| Compound | Symmetry | observed | Theory | Result |
|---|---|---|---|---|
| Cs2MgSnCl6 | Fm-3m, No. 225 | - | the Bethe-Salpeter equation (on r2SCAN's bands) | binding energy of the lowest singlet exciton by the Bethe-Salpeter equation 0.618 eV; height of the first bright exciton above the lowest singlet 0.000 meV; total oscillator strength of the first bright exciton 4.29 per nm³; height of the lowest singlet exciton above the lowest triplet 962.8 meV |
| KSnP | P3m1 | - | HSE06 hybrid DFT | theoretical band gap 1.51 eV |
| Bi2CdHfO6 | R3 | - | HSE06 hybrid DFT | theoretical least direct gap 4.43 eV; density 8.92 g/cm³; energy above competing phases 49 meV/atom |
| CuTe2I | P21/c, No. 14 | volume = 30.99 Å³/atom (diffraction) | HSE06+D3 | volume 28.9 Å³ per atom |
| lithium boron nitride (Li3BN2) | C2/c, No. 15 | - | r2SCAN, of the electrons alone | birefringence 0.300; refractive index 1.901 |
| YTcSi | P4/nmm | - | DFT (PBEsol) | resistivity at 300 K of a square wire 8 nm wide 53.9 μΩ cm |
| LiMg2Hg2Al | Pmma, No. 51 | - | r2SCAN meta-GGA | volume 19.1 Å³ per atom |
| potassium hexafluorobismuthate (KBiF6) | Ia-3, No. 206 | volume = 17.27 Å³/atom (diffraction) | r2SCAN+rVV10 | volume 16.4 Å³ per atom |
| LiGaO2 | I41/amd | - | a calculation of effective masses (r2SCAN on HSE06's structure, without spin-orbit coupling) | mean hole mass 1.74 mₑ; density-of-states mass of the electrons 0.36 mₑ; electron mass in the lightest direction 0.35 mₑ; electron mass in the heaviest direction 0.39 mₑ; electrons' distance to the next band at their edge 2.63 eV; density-of-states mass of the holes 5.48 mₑ |
| cesium peroxide (Cs2O2) | Immm, No. 71 | - | r2SCAN+rVV10 | density-of-states mass of the electrons 0.93 mₑ; electron mass in the lightest direction 0.55 mₑ; electron mass in the heaviest direction 0.70 mₑ; electrons' distance to the next band at their edge 1.13 eV; density-of-states mass of the holes 1.73 mₑ; hole mass in the lightest direction 1.32 mₑ |
| YZn2 | Imma, No. 74 | - | DFT (PBEsol) | volume 19.1 Å³ per atom |
| layered LiCoO2 | R-3m | - | r2SCAN+U | theoretical least direct gap 2.94 eV |